Calculated properties

[LDA] MnPd4Cu3 [P4/mmm]: cell volume per atom = 12.8 Å³ per atom
[HSE06] Cu₂Ni₂InSb [Imm2], superlattice with a 1 + 1 repeat: calculated E_gap = 0.00 eV
[r2SCAN-L] ScHfN₂ [P4/mmm]: electronic DOS in a window of about ±0.4 eV centered on the Fermi energy = 0.220 states/eV per atom
[r2SCAN+rVV10] CoNi [P4/nmm]: magnetic moment per atom = 1.27 μ_B/atom; vs lab value: CoNi (alloy, Fm-3m): saturation moment per atom = 1.235 μB (magnetic induction)
[PET-OMat-S (machine-learned potential)] Zr₄CoPt [I422]: stiffness matrix element C44 = 28.56 GPa, Poisson's ratio (Voigt–Reuss–Hill average) = 0.430, polycrystalline longitudinal sound velocity = 4.114 km s⁻¹, S-wave velocity of the polycrystalline material = 1.443 km s⁻¹, ΘD (elastic) = 181.5 K
[HSE06] anatase TiO₂: lattice parameter a = 3.762 Å, lattice constant c = 9.601 Å, calculated density = 3.903 g/cm³, average nearest-neighbor distance ⟨dNN⟩ = 1.928 Å, average distance d_avg from Ti to the 6 nearest atoms = 1.945 Å; vs lab value: a = 3.785, c = 9.514 Å (anatase), density = 3.84 g/cm³ (anatase, specific gravity)
[PBEsol] Ta3Ru [Cmcm]: formation energy from the elements = -0.23 eV per atom
[r2SCAN+D3(BJ)] 1T-TiS₂: calculated density = 3.254 g/cm³, average nearest-neighbor distance ⟨dNN⟩ = 2.415 Å, lattice parameter a = 3.403 Å, lattice constant c = 5.697 Å, average distance d_avg from Ti to the 6 nearest atoms = 2.415 Å; vs lab value: density = 3.27 g/cm³ (C6), a = 3.407, c = 5.695 Å (1T, CdI2-type)
[LDA] NbSeTe, ultrathin sheet, bilayer, parallel stacking, Se over Nb (remark: doubtful): workfunction = 5.33 eV
[TASK] AlGaS₂Te [Imm2], superlattice with a 1 + 1 repeat: CBM effective mass = 0.46 mₑ
[SOGGA] FePt4Pd3 [I4/mmm]: magnetic moment per atom = 0.65 μ_B/atom
[PBEsol] Cd2SiGeN4 [I-4], 3 + 3 superlattice: cell volume per atom = 12.4 Å³ per atom
[LDA] chalcopyrite-type CuPN₂: CBM effective mass = 0.42 mₑ
[PBEsol] FeCoPt6 [Fm-3m], 1 + 1 superlattice: bulk modulus B0 = 259 GPa
[r2SCAN] SiGeS₄ [Pc], superlattice with a 2 + 2 repeat (remark: doubtful): orientationally averaged effective hole mass (harmonic average) = 1.275 mₑ
[SevenNet-l3i5 (machine-learned potential)] ZrNi₂SiGe [I4mm], superlattice with a 1 + 1 repeat: bulk modulus B0 = 156 GPa
[rev-vdW-DF2] HfSSe, ultrathin sheet, bilayer, one layer rotated by 180°, Se directly above Hf: bilayer binding energy = 0.272 J/m²
[r2SCAN] Ti2Nb2MoCo3 [P4/mmm], 4 + 4 superlattice: electronic DOS in a window of about ±0.4 eV centered on the Fermi energy = 0.629 states/eV per atom, spin polarisation near the Fermi level = 33.85 %, maximum local spin moment = 1.649 μB
[HSE06] Ba₈PbGeP₂ [P4/mmm], superlattice with a 1 + 1 repeat: bulk modulus B0 = 26 GPa
[PBEsol] Mg₂C [Fm3̄m]: cell volume per atom = 13.3 Å³ per atom
[PBEsol] NbC [P6̄m2]: electronic DOS in a window of about ±0.4 eV centered on the Fermi energy = 0.748 states/eV per atom
[PBEsol] PdRu [P-6m2], 1 + 1 superlattice: electronic DOS in a window of about ±0.4 eV centered on the Fermi energy = 1.374 states/eV per atom
[r2SCAN] SrMg₂As₂ [I4/mmm]: orientationally averaged effective hole mass (harmonic average) = 0.435 mₑ
[PBEsol] CoCuF₄ [Cmmm], superlattice with a 1 + 1 repeat: formation energy from the elements = -1.59 eV per atom
[r2SCAN] LiNaTaNbSe₆ [Cm], superlattice with a 1 + 1 repeat: calculated E_gap = 1.06 eV
[r2SCAN] TiVB2 [C2/m], 4 + 4 superlattice: electronic DOS in a window of about ±0.4 eV centered on the Fermi energy = 0.427 states/eV per atom
[vdW-DF-cx] SrNiAu₂ [R3m] (remark: doubtful: the average over energy may be far from the value at the Fermi level itself, and can even change the other way): electronic DOS in a window of about ±0.4 eV centered on the Fermi energy = 0.632 states/eV per atom
[SOGGA11] PdSn [Pnma]: electronic DOS in a window of about ±0.4 eV centered on the Fermi energy = 0.269 states/eV per atom
[PET-OMAD-S (machine-learned potential)] In₄AlBP₂Bi₄ [C222], superlattice with a 1 + 1 repeat: Hill shear modulus = 19.12 GPa, VRH Young's modulus = 50.73 GPa, Poisson's ratio (Voigt–Reuss–Hill average) = 0.327, polycrystalline longitudinal sound velocity = 3.355 km s⁻¹, S-wave velocity of the polycrystalline material = 1.702 km s⁻¹, ΘD (elastic) = 184.3 K
[EAM (force field)] Ti₂AgAu [P2/m], superlattice with a 2 + 2 repeat: cell volume per atom = 17.8 Å³ per atom
[mBEEF] CrRu₂ZnGa [P4/mmm], superlattice with a 1 + 1 repeat: magnetic moment per atom = 0.29 μ_B/atom
[PET-OMAD-S (machine-learned potential)] Cs3RbK2BiAs [P3m1], 1 + 1 superlattice: stiffness matrix element C44 = 5.55 GPa, max. Γ phonon freq. (computed cell) = 126.6 cm-1, Poisson's ratio (Voigt–Reuss–Hill average) = 0.263, polycrystalline longitudinal sound velocity = 2.203 km s⁻¹, S-wave velocity of the polycrystalline material = 1.249 km s⁻¹, ΘD (elastic) = 115.5 K